Benchmark for NaTl-type LiZn (Fd-3m)

Lattice constant a: calculated: DFT-PBEsol 6.059 Å; DFT-PBE 6.167 Å; DFT-r2SCAN 6.086 Å | lab: 6.221 Å; 6.209 Å
Volume: calculated: optB86b-vdW 14.38 Å³/atom; PBE+D3(BJ) 13.55 Å³/atom; MACE-MPA-0 (machine-learned potential) 14.66 Å³/atom; RPBE 15.41 Å³/atom; DFT (LDA) 13 Å³/atom; the RPA on the volume (on r2SCAN's orbitals) 14.53 Å³/atom; SevenNet-l3i5 (machine-learned potential) 14.68 Å³/atom; optB88-vdW 14.21 Å³/atom; PBE+D4 14.15 Å³/atom; PW91 14.63 Å³/atom; DFT-r2SCAN 14.17 Å³/atom; PET-OMAD-S (machine-learned potential) 13.87 Å³/atom; DFT-PBEsol 13.9 Å³/atom; DFT-PBE 14.66 Å³/atom | lab: 15.14 Å³/atom (diffraction)